Computed values

Within r2SCAN+rVV10, tetragonal MoOF4 in I4 is found to have a mean atomic volume of 13.2 Å³/atom. Measurements on MoOF4 (P21/c) find a volume of 15.25 Å³/atom (diffraction).
AlHf7Ge15O44(AsO4) in P1 was studied in r²SCAN, where its mean atomic volume equals 13.7 Å³/atom.
Within r²SCAN, monoclinic HgIr2Se4 in P21/m is found to have a mean atomic volume of 25.1 Å³/atom.
Within r²SCAN, In2Hf3O9 in C2 is found to have a mean atomic volume of 11.9 Å³/atom.
Within r²SCAN, orthorhombic SnO2 in Pnma is found to have a mean atomic volume of 13.2 Å³/atom. In the lab, SnO2 (P42/mnm) shows a volume of 11.92 Å³/atom (diffraction).
rhombohedral Ba2ZrNbO6 in R-3 was studied in r²SCAN, where its mean atomic volume equals 15.2 Å³/atom.
rhombohedral ordered MoSe1.5S0.5 in R3m was studied in r²SCAN, where its mean atomic volume equals 21.1 Å³/atom.
TiSi2N4 in R-3 was studied in HSE, where its mean atomic volume equals 11.4 Å³/atom.
trigonal Cs5La6CuSe12 in P321 was studied in r2SCAN+rVV10, where its mean atomic volume equals 35.4 Å³/atom.
Within r²SCAN, triclinic KSc22C17 in P-1 is found to have a mean atomic volume of 15.7 Å³/atom.
Within r2SCAN+rVV10, orthorhombic ordered CuAlTe1.5Se0.5 in Pmn21 is found to have a mean atomic volume of 25.5 Å³/atom.
Within r²SCAN, tetragonal Ba2PtGaO2 in P4/nmm is found to have a mean atomic volume of 20.1 Å³/atom.
trigonal Pd8Al11 in P3m1 was studied in r²SCAN, where its mean atomic volume equals 16.6 Å³/atom.
Within r2SCAN+rVV10, orthorhombic SiTeS in I212121 is found to have a mean atomic volume of 27.8 Å³/atom.
rhombohedral Yb2ScTaO6 in R3 was studied in r²SCAN, where its mean atomic volume equals 12.5 Å³/atom.
tetragonal ScHfCN in P4/nmm was studied in r²SCAN, where its mean atomic volume equals 12.0 Å³/atom.
Within r2SCANh, orthorhombic Ho3Ga8 in Immm is found to have a mean atomic volume of 19.5 Å³/atom.
Within r²SCAN, In4Al5As9 in I-4m2 is found to have a mean atomic volume of 25.2 Å³/atom.
tetragonal Pd5AlTe2 in I4/mmm was studied in r²SCAN, where its mean atomic volume equals 19.1 Å³/atom.
orthorhombic Tl2ThTe3 in Pnma was studied in r2SCAN+rVV10, where its mean atomic volume equals 37.6 Å³/atom.
Within r²SCAN, tetragonal CoCdGe in P4/nmm is found to have a mean atomic volume of 16.1 Å³/atom.
Within HSE, orthorhombic Y2Zr2O7 in Ama2 is found to have a mean atomic volume of 12.9 Å³/atom.
RbCdBO3 in P213 was studied in r2SCAN+rVV10, where its mean atomic volume equals 16.4 Å³/atom.
Within GGA-PBEsol, rhombohedral TiVN2 in R-3m is found to have a mean atomic volume of 8.8 Å³/atom.
tetragonal Ni7ZnP2 in I4/mmm was studied in r²SCAN, where its mean atomic volume equals 11.4 Å³/atom.
Within r2SCAN+U+rVV10, orthorhombic Ag2MnTeO6 in Imma is found to have a mean atomic volume of 12.4 Å³/atom.
Within r2SCAN+U, LiNbO3-type NiTiO3 is found to have a mean atomic volume of 10.1 Å³/atom. In experiments on NiTiO3 (R-3), the volume is 10.11 Å³/atom (diffraction).
Within r2SCAN+U, monoclinic RhTiCl6 in C2 is found to have a mean atomic volume of 24.0 Å³/atom.
Within r2SCAN+rVV10, cubic Cu6WSiSe8 in F-43m is found to have a mean atomic volume of 20.9 Å³/atom.
Within r²SCAN, BaMn2Co4As4 in I4/mmm is found to have a mean atomic volume of 16.6 Å³/atom.
rhombohedral Hf12ZrN7 in R-3 was studied in r²SCAN, where its mean atomic volume equals 15.1 Å³/atom.
Within HSEsol, monoclinic Ag2CdSiSe3S in Cm is found to have a mean atomic volume of 24.0 Å³/atom.